{"formula": "rocksalt yttrium monoselenide", "measured": "volume = 23.19 Å³/atom (diffraction)", "xc": "SCAN", "volume [Å^3/atom]": 23.8}